DFT results

Zn2HgSe2Te (space group No. 8), in the unit cell of Cd2HgSe2Te; hybrid DFT (HSE06); calculated smallest direct gap: 0.713 eV
Ti2P2O9 (space group No. 14), ε_[010] = -0.8%, uniaxial; DFT-PBEsol; calculated smallest direct gap: 3.157 eV
ZrNI, two-dimensional crystal; PBEsol+SOC; calculated smallest direct gap: 1.517 eV
wolframite-type MgWO4, ε_[010] = -0.5%, uniaxial; RS-DDH; calculated smallest direct gap: 5.588 eV; vs lab value: unstrained MgWO4 (wolframite, P2/c): band gap 4.06 eV (direct, optical absorption)
C20Br14N4 (space group P-1), at 3 GPa; DFT (LDA); calculated smallest direct gap: 1.179 eV
C24H16F4I2N2 (space group No. 2), ε_[010] = +1.2%, uniaxial; rVV10; calculated smallest direct gap: 3.082 eV
In2BiSbO8 (space group Immm); SCAN0; calculated smallest direct gap: 2.208 eV
alpha-PbO; rVV10; calculated smallest direct gap: 1.968 eV; vs lab value: smallest direct gap 2.84 eV (300 K, optical absorption)
Pb4MgSe4Te (space group R3m); LAK; calculated smallest direct gap: 0.975 eV
Ge4Si7C (space group No. 156); GFN1-xTB (tight binding) (remark: doubtful: the gap is so narrow that the bands may be crossed or inverted); calculated smallest direct gap: 0.487 eV
LiCoC4O4 (space group No. 119); BEEF-vdW; calculated smallest direct gap: 3.434 eV
Ca3Mg2Cu2As4 (space group No. 164); optB88-vdW; calculated smallest direct gap: 0.546 eV
PtS (space group P42/m), +2.25% shear strain between [100] and [001]; hybrid DFT (HSE06); calculated smallest direct gap: 1.368 eV; energy relative to the unstrained cell: 1.354 meV/atom; shear stress: 1.133 GPa; vs lab value: unstrained PtS (P42/mmc): band gap 0.64 eV (thermal gap)
ordered Mg0.5Zn0.5S0.75Se0.25 (space group No. 166); DFT-PBEsol (remark: doubtful: the gap is so narrow that the bands may be crossed or inverted); calculated smallest direct gap: 0.683 eV
P2-type NaCoO2, shear strain of +3% between the [1-100] and [0001] directions; B3PW91; calculated smallest direct gap: 4.132 eV
Ga2Al2NAs3 (space group P-4m2); hybrid DFT (HSE06); calculated smallest direct gap: 1.185 eV; median energy of the optical transitions: 5.291 eV